DFT results

According to PBE, hcp Ru in P63/mmc (-1.5% biaxial strain in the (10-10) plane) (remark: without LO-TO splitting) has a highest zone-center phonon of 277 cm-1.
At the MACE-MPA-0 (machine-learned potential) level, Pb2SnTiO6 in Pmm2 (remark: without LO-TO splitting) shows a highest zone-center phonon of 763 cm-1.
At the optB88-vdW level, CrTaS4 in P-6m2 (remark: without LO-TO splitting) shows a highest zone-center phonon of 447 cm-1.
At the r²SCAN level, KTlCl2 in P-3m1 (on the lattice of KTlBr2) (remark: without LO-TO splitting) shows a highest zone-center phonon of 132 cm-1.
According to PBEsol, LaOCl in P4/nmm (remark: without LO-TO splitting) has a highest zone-center phonon of 461 cm-1.
At the EAM (force field) level, CuAl4 in R-3m (remark: without LO-TO splitting) shows a highest zone-center phonon of 292 cm-1.
At the PBE+D3(BJ) level, SrSnTe3 in P63/mmc (remark: without LO-TO splitting) shows a highest zone-center phonon of 176 cm-1.
According to PET-OMat-S (machine-learned potential), ordered In0.5Ga0.5As0.5P0.5 in Pmm2 (remark: without LO-TO splitting) has a highest zone-center phonon of 306 cm-1.
At the MACE-MPA-0 (machine-learned potential) level, sudburyite (PdSb) in P63/mmc (remark: without LO-TO splitting) shows a highest zone-center phonon of 187 cm-1.
According to PET-OMAD-S (machine-learned potential), ordered GaP0.2As0.4Sb0.4 in R3m (remark: without LO-TO splitting) has a highest zone-center phonon of 342 cm-1.
According to SevenNet-0 (machine-learned potential), rock-salt NaBr in Fm-3m (+1% uniaxial strain along [001]) (remark: without LO-TO splitting) has a highest zone-center phonon of 122 cm-1. When NaBr (Fm-3m) is measured, the highest zone-centre phonon is 135 cm⁻¹ (film, far-infrared transmission).
At the MACE-MPA-0 (machine-learned potential) level, Ag3Pd3Sn2 in Pm (remark: doubtful: it relaxed to a cell whose proportions differ from the given one's by over 8%; without LO-TO splitting) shows a highest zone-center phonon of 153 cm-1.